First-principles data

Q: What does GGA-PBEsol give for Mg5ZnSSe2Te3 (Pm)?
A: The static εr is 8.5.

Task: estimate the HSE result for Ba5Sb2OTe (P4/mmm).
Answer: calculated min. direct gap 1.098 eV

Task: estimate the r²SCAN result for Li2SnGeSe3S (Cm).
Answer: mean atomic volume 24.2 Å^3/atom

Q: What does HSE give for Ta2Nb2CN (P-3m1) (cell parameters taken from Ta2Mo2CN)?
A: The mean density of states in a window of roughly ±0.2 eV centred on EF is 0.289 states/eV per atom.

Task: estimate the LAK result for Sn3CuO4 (Amm2).
Answer: mean density of states in a window of roughly ±0.2 eV centred on EF 0.238 states/eV per atom

Task: estimate the HSE result for Hg2ZnSe3 (P3m1) (under 2 GPa).
Answer: mean atomic volume 26.3 Å^3/atom

Q: What does PET-MAD-S 1.6 (machine-learned potential) give for Ag3SO4F (P-43m) (under 16 GPa)?
A: The mean atomic volume is 11.9 Å^3/atom.

Q: What does r²SCAN give for Cd2YPO6 (R-3)?
A: The electron effective mass is 0.34 m0.

When unstrained Sb2S3 (Pnma) is measured, the volume is 24.36 Å³/atom (diffraction).
Task: estimate the r2SCAN+D3(BJ) result for diantimony trisulfide (Sb2S3) (P21/c) (biaxially strained by +1.6% in the (010) plane).
Answer: mean atomic volume 26.7 Å^3/atom

Measurements on unstrained SiC (3C (zinc blende), F-43m) find a highest zone-centre phonon of 797.5 cm⁻¹ (292 K, FTIR reflectance).
Task: estimate the HSE result for carborundum (SiC) (P3m1) (+3% equibiaxial strain in (11-20), other strain components zero) (remark: without LO-TO splitting).
Answer: maximum zone-center phonon frequency (no LO-TO splitting) 890 1/cm

As measured, unstrained VSb2 (I4/mcm) has a volume of 20.18 Å³/atom (293 K, diffraction).
Q: What does SG4 give for vanadium diantimonide (VSb2) (I4/mcm) (biaxially strained by -3% in the (110) plane)?
A: The mean atomic volume is 18.6 Å^3/atom.

Task: estimate the PET-OMat-S+D3(BJ) (machine-learned potential) result for InGa5As6 (P3m1).
Answer: shear modulus (VRH average) 34.27 GPa, E_VRH 87.03 GPa, elastic constant C11 110.5 GPa, elastic constant C12 44.87 GPa, elastic constant C13 29.86 GPa and elastic constant C33 137.8 GPa

Task: estimate the HSE03 result for Ca2Mg2AsSe2Cl (Imm2).
Answer: calculated electronic band gap 2.14 eV

Q: What does r²SCAN give for Sc2As (P4/nmm)?
A: The ρ × λ parallel to the c axis is 90.73 10⁻¹⁶ Ω m².

Task: estimate the LDA result for SrCaMg4Si2Sn2 (Amm2) (on the lattice of SrCaMg4Ga2Sn2).
Answer: mean density of states in a window of roughly ±0.2 eV centred on EF 0.397 states/eV per atom

Q: What does LDA give for Ca2MgTe3 (Immm)?
A: The mean atomic volume is 28.5 Å^3/atom.